Simulation summary

With DD-r²SCANH, we obtain for cubic NaLi$_{3}$Cl$_{4}$ [Pm$\bar{3}$m] a difference between the lowest direct and fundamental band gaps (E$_{dir}$ − E$_{g}$) in DD-r2SCANH of 0.00 eV.

Calculations on CaGaGeH [P3m1] with DFT (PBE) yield a volume of 17.9 Å3/atom. When it is measured, the volume is 17.90 Å³/atom (diffraction).

With PBE+U, we obtain for monoclinic NiPd$_{2}$O$_{4}$ [C2/m] a density ρ of 6.59 g cm⁻³ and a total DOS at the Fermi energy of 0.33 per eV per atom.

Calculations on cubic Li$_{3}$C [Fm$\bar{3}$m] (spin-restricted) with DFT (PBE) yield a density ρ of 1.48 g cm⁻³, a cohesive energy E$_{c}$ of 2.71 eV/atom and a total DOS at the Fermi energy of 0.40 per eV per atom.

With rev-vdW-DF2, we obtain for TaI2Br3 [Pmmn] (remark: the crystal is unstable) a reaction energy for release of solid iodine of -0.26 eV per I atom.

With r2SCAN meta-GGA, we obtain for hexagonal Ca$_{2}$BeSi$_{3}$ [P6/mmm] a volume of 19.6 Å3/atom.

Calculations on tetragonal YRhTl$_{5}$ [P4/mmm] with r2SCAN meta-GGA yield a K$_{0}$ of 65 GPa.

Calculations on Y2CdSe4 [P2/m] with HSEsol yield a calculated band gap of 1.96 eV.

Calculations on Cu2BeSiTe4 [I-4] with r2SCAN meta-GGA yield a net magnetization of 0.00 Bohr magnetons per atom.

Calculations on cubic Nb$_{2}$Rh$_{6}$B [Fm$\bar{3}$m] with r2SCAN meta-GGA yield a volume of 13.8 Å3/atom.

Calculations on La2BiI2 [P-3m1] with r²SCAN+rVV10 yield a net magnetization of 0.00 Bohr magnetons per atom.

Calculations on tetragonal MnO [P4$_{2}$/mnm] with DFT (PBE) yield a maximum on-site magnetic moment of 3.66 μB, a magnetization of 0.00 T and an E(lowest non-FM order) − E(FM) of -316 meV per magnetic atom. As measured, MnO (Fm-3m) has an ordered moment of 4.58 μB (for Mn).